Mo2S6W (P3m1), -1% axial strain in the [11-20] direction by PET-OMAD-S+D3(BJ) (machine-learned potential) → V/N 16.2 A^3/atom
tetragonal Si2W (I4/mmm), -2.4% isotropic strain within the (001) plane by PBEsol → cell parameter a 3.127 Å, cell length c 7.896 Å, mass density 10.32 g cm⁻³, average nearest-neighbour interatomic distance 2.571 Å, distance from tungsten to the closest atom in its first coordination shell 2.571 Å, largest W–ligand distance in the first coordination shell 2.636 Å [experiment: unstrained Si2W (MoSi2 type (C11b), I4/mmm): density = 9.75 g/cm³ (X-ray density); unstrained Si2W (tetragonal, I4/mmm): a = 3.211 Å]
Ga4NPAs2 (R3m) by PBEsol → density of electronic states g(E) within roughly 0.2 eV on either side of the Fermi level 0.071 states/eV per atom
GeLi2MoO6 (R-3) by optB88-vdW → V/N 9.9 A^3/atom
HfTiO4 (P-4m2) by GW (G0W0@PBE) → computed band gap 3.92 eV [experiment: HfTiO4 (orthorhombic, Pbcn): optical gap = 3.42 eV (film, annealed, indirect allowed transition, XPS Hf:Ti 0.38:0.62, optical absorption)]
MgZn2O3 (P3m1), at 8 GPa by HSE06@PBE → computed band gap 3.22 eV [experiment: MgZn2O3 (alloy, P63mc): band gap = 3.99 eV (film, optical transmission)]
beta-quartz GeO2 (P6_222) by HSE06@PBE → computed direct gap Eg,dir 5.199 eV [experiment: GeO2 (rutile, P42/mnm): band gap = 4.68 eV]
CoI2 (R-3m), at 3 GPa by LDA → magnetization M 0.33 μ_B/atom